Calculated properties

| crystal | space group | system | theory | remark | result |
|---|---|---|---|---|---|
| triclinic La4TcSi5O18 | P1 | - | DFT-r2SCAN | - | density ρ 4.53 g/cc; cohesion energy 6.57 eV per atom |
| orthorhombic Hf2Zn3Al | Pmm2 | - | DFT-r2SCAN | - | ΔE_f -0.4 eV per atom |
| hexagonal Zr5Sn3 | P63/mcm | - | r2SCAN+rVV10, Reuss's bound at 300 K | - | Reuss bulk modulus K_R at 300 K (r2SCAN) 110.0 GPa |
| Mn4Co5Ga | P4/mmm | (100) surface | DFT-r2SCAN | - | surface energy per unit area 2.2 J m-2 |
| TaRu3 | Pm-3m | - | DFT-r2SCAN | - | shear modulus 137 GPa; Young's modulus E 358 GPa |
| monoclinic Ni5B2 | C2/c | (11-3) facet, spin-paired calculation | DFT-PBEsol | - | surface energy per unit area 2.8 J m-2 |
| orthorhombic Sc5As4Se | Immm | - | r2SCAN+rVV10 | - | atomic volume 20 A^3/atom |
| trigonal SrCd2Sb2 | P-3m1 | - | r2SCAN+rVV10 | - | formation energy of the most stable exchange antisite pair 2.25 eV |
| monoclinic V3W4Mo4 | C2/m | (331) facet | DFT-r2SCAN | - | electron work function 4.1 eV |
| tetragonal Ca4LaTe5 | I4/mmm | - | r2SCAN+rVV10, at 300 K with vibrations | - | mean atomic volume at T = 300 K (r²SCAN, lattice vibrations included) 32.76 A^3/atom |
| 1T-VSe2 | P-3m1 | scheme: MBD-FI, parts: layers | HSE06 without dispersion (on r2SCAN+rVV10's structures) | - | HSE06 exfoliation energy without dispersion correction -3.1 meV/Å² |
| tetragonal AgZn2InPo4 | I-4 | spin-paired calculation | DFT-HSE06 | - | ΔE_f -0.3 eV per atom |
| orthorhombic TiSn3O8 | Immm | - | DFT-HSE06 | - | atomic volume 12 A^3/atom |
| CaSnO3 | Pnma | - | a hybrid's calculation of manganese's light (HSE06 ΔSCF on r2SCAN+U's structure, scaled to measurement) | - | emission energy E_em of Mn²⁺ 2.042 eV |
| rhombohedral LiScSe2 | R-3m | hydrogen interstitial (H_{i}) | the study of a defect (r2SCAN, against HSE06's band edges) | - | defect formation energy at mid-gap under the most favorable growth conditions 1.85 eV |
| monoclinic GeSi2As3 | C2/m | (20-1) facet | DFT-r2SCAN | - | ionization potential (IP) 5.4 eV |
| MgHf2N3 | Pnma | - | DFT-r2SCAN | - | E_surf for the lowest-energy termination of the most easily formed face 1.54 J m-2; work function ϕ of the energetically favoured termination of the easiest-to-form crystal face 2.05 eV |
| tetragonal CdIn2SiAs4 | I-42m | - | DFT-HSE06 | - | calculated VBM–CBM gap 1.0 eV |
| monoclinic MoMn16Rh15Si16 | Cm | - | DFT-r2SCAN | the magnetic order is undecided | maximum local magnetic moment 3.76 μ_B; net magnetization 1.04 T; magnitude of the spin polarization at the Fermi level 5 %; energy by which FM order is favored over the best competing order 2 meV per magnetic atom |
| orthorhombic TiV2N | C2221 | - | DFT-r2SCAN | - | atomic volume 12 A^3/atom |
| rhombohedral Ac3Pt8Au | R3m | - | DFT-r2SCAN | - | magnetic moment per atom 0.0 μB/atom |
| Hf2AsP | P63/mmc | - | DFT-r2SCAN | - | density ρ 10.13 g/cc; energy relative to competing phases 119 meV/atom; cohesion energy 5.98 eV per atom; N(E_F) 0.41 per eV per atom |
| hexagonal ScAuGe | P63mc | (20-23) facet | DFT-r2SCAN | - | surface energy per unit area 1.4 J m-2 |
| monoclinic TiNbSbO6 | Cc | (001) facet | DFT-r2SCAN | - | surface energy per unit area 0.9 J m-2 |